{"compound": "CsCuZrSe3", "space_group": "Cmcm", "system": "Sb substituting for Se (6-fold site), 1 in 18", "method": "r2SCAN+rVV10", "remark": "doubtful: it includes the strain energy of another functional's geometry", "energy of substitution [eV]": 2.66}
{"compound": "Ag2TlAsS4", "space_group": "I222", "method": "r2SCAN", "volume per atom [Å^3/atom]": 23.9}
{"compound": "orthorhombic platinum silicide", "method": "r2SCAN", "mass per unit volume [g cm⁻³]": 12.29, "mean nearest-neighbor separation [Å]": 2.416, "lattice parameter along the a axis [Å]": 5.607, "unit-cell parameter b [Å]": 3.611, "c [Å]": 5.957, "avg. distance from Pt to its 10 NNs [Å]": 2.679, "observed": "density = 12.4 g/cm³ (orthorhombic, 298 K), a = 5.61, b = 3.6, c = 5.95 Å (powder, X-ray diffraction, on the paper's own axes)"}
{"compound": "NiSi2V2(001) surface", "space_group": "C2/m", "system": "15.2 Å thick layer", "method": "HSE06", "WF [eV]": 4.16}
{"compound": "BaGeIrO6(11-20) surface", "space_group": "P312", "system": "10.2 Å thick layer", "method": "HSE06", "remark": "not the ground state", "electron affinity [eV]": 5.90}
{"compound": "C5SiTa4Zr2", "space_group": "Pm", "system": "neutral missing carbon atom (site 4 of 5), cell size N_atoms = 24", "method": "HSE06", "N(E) within ~0.4 eV of EF [states/eV per atom]": 0.261}
{"compound": "La2IrPt3Ga4", "space_group": "P-4m2", "system": "neutral Ga interstitial, 30-atom cell", "method": "r2SCAN+rVV10", "N(E) within ~0.4 eV of EF [states/eV per atom]": 0.476}
{"compound": "In4MgNi2(10-11) surface", "space_group": "R-3m", "system": "11.1 Å thick layer", "method": "HSE06", "WF [eV]": 3.84}